Task: estimate the rVV10 result for mercury(I) oxide in P$\bar{1}$.
Answer: atomic volume 20.2 Å^3/atom

Task: estimate the r2SCAN meta-GGA result for Tl2BaTiSe4 in I-42m.
Answer: density 6.16 g/cm^3 and cohesion energy 3.88 eV per atom

Q: What does r2SCAN+rVV10 with independent particles and G0W0's gap give for Al2 O6 W1 in P312?
A: The high-frequency dielectric constant ε$_{∞}$ in the independent-particle approximation is 4.45.

Q: What does r2SCAN meta-GGA give for wurtz-stannite Ag$_{2}$CdGeS$_{4}$?
A: The atomic volume is 23.0 Å^3/atom.

Task: estimate the HSE06 hybrid DFT result for NaLi2Bi in Fm-3m.
Answer: calculated band gap E$_{g}$ 0.85 eV

Task: estimate the r2SCAN+rVV10 result for Be1 N1 Sc3 in Pm$\bar{3}$m.
Answer: E$_{f}$ -0.92 eV per atom

Q: What does r2SCAN meta-GGA give for ZrOSe in P4/nmm?
A: The E$_{f}$ is -2.60 eV per atom.

Q: What does PBE, from the Fermi surface give for Os2 Ti1 V1 in Fm$\bar{3}$m?
A: The average plasma frequency is 4.34 eV.

Q: What does r2SCAN meta-GGA give for As4 Bi2 Cs3 Rh6 in I4/mmm?
A: The atomic volume is 25.8 Å^3/atom.

Task: estimate the r2SCAN meta-GGA result for magnesium indium sulfide in Fd$\bar{3}$m.
Answer: DOS effective mass of electrons m$_{de}$ 0.84 m₀, lightest principal electron mass 0.40 m₀, electron effective mass in the heaviest direction 0.40 m₀, splitting between the lowest and next conduction bands at the conduction band minimum 0.00 eV, hole DOS mass 6.40 m₀ and minimum eigenvalue of the hole effective-mass tensor 1.95 m₀

Task: estimate the r2SCAN meta-GGA result for chalcopyrite zinc silicon arsenide in I$\bar{4}$2d.
Answer: electron effective mass m* 0.36 m₀

Task: estimate the r2SCAN meta-GGA result for La2 O4 Te1 Th1 in P4/mmm.
Answer: electronic dielectric permittivity ε$_{el}$ (r2SCAN meta-GGA) 5.72

Task: estimate the r2SCAN meta-GGA result for bismuth tantalate in P2/c.
Answer: pressure coefficient of the highest zone-center phonon frequency 4.30 cm⁻¹ per GPa, Grüneisen constant of the highest-wavenumber vibration at the Brillouin zone centre 0.70, pressure derivative of the highest Raman-active phonon frequency 3.57 cm⁻¹ per GPa, bulk modulus K under hydrostatic loading 123 GPa and ω$_{max}$(Γ) without LO-TO splitting 760 cm-1

Experiment gives K2CuF4 (I4/mmm) a volume of 15.64 Å³/atom (diffraction).
Task: estimate the r2SCAN meta-GGA result for K2CuF4 in I4/mmm.
Answer: atomic volume 15.3 Å^3/atom

Task: estimate the r2SCAN meta-GGA result for Br1 La3 O4 in P4/mmm.
Answer: density 5.79 g/cm^3, formation energy ΔE$_{cp}$ relative to the most competing phases 33 meV atom⁻¹ and cohesion energy 6.58 eV per atom

Task: estimate the HSE06 hybrid DFT result for HfTaN3 in Pmm2.
Answer: calculated band gap E$_{g}$ 0.00 eV

Measurements on As3 Ir1 Si3 (Cm) find a smallest direct gap of 1.55 eV (powder, diffuse reflectance).
Q: What does HSE06 hybrid DFT give for As3 Ir1 Si3 in Cm?
A: The calculated direct band gap is 2.06 eV.

Task: estimate the r2SCAN meta-GGA result for Fe6CN2 in C2/m.
Answer: density 6.93 g/cm^3, formation energy ΔE$_{cp}$ relative to the most competing phases 134 meV atom⁻¹, cohesion energy 4.96 eV per atom and DOS at the Fermi level 0.53 per eV per atom

Task: estimate the HSE06 hybrid DFT result for Na2 O3 Ti1 in C2/m (remark: without LO-TO splitting).
Answer: highest phonon wavenumber at q = 0 (without LO–TO splitting) 792 cm-1

Task: estimate the r2SCAN, from the optical spectrum result for Al3 Li1 in I4/mmm.
Answer: free-carrier plasma energy 7.91 eV

Q: What does r2SCAN meta-GGA give for lithium zirconium nitride in P$\bar{3}$m1?
A: The density is 4.37 g/cm^3, the formation energy ΔE$_{cp}$ relative to the most competing phases is -114 meV atom⁻¹ and the cohesion energy is 5.00 eV per atom.

Task: estimate the r2SCAN meta-GGA result for K1 Rb1 S1 in Pnma.
Answer: E$_{f}$ -1.25 eV per atom

Q: What does an independent-particle absorption spectrum (r2SCAN+rVV10, shifted to HSE06's gap) give for As1 Be3 P1 in I2$_{1}$2$_{1}$2$_{1}$?
A: The photon energy at which the absorption coefficient reaches 1 μm⁻¹ is 2.25 eV, the high-frequency dielectric constant ε$_{∞}$ in the independent-particle approximation is 9.61, the polarization-dependent absorption edge shift is 0.61 eV and the calculated absorption onset offset E$_{onset}$ − E$_{g}$ is 0.98 eV.

Task: estimate the r2SCAN+rVV10 result for B1 Be1 Cu5 F16 Li1 in P$\bar{1}$.
Answer: atomic volume 10.8 Å^3/atom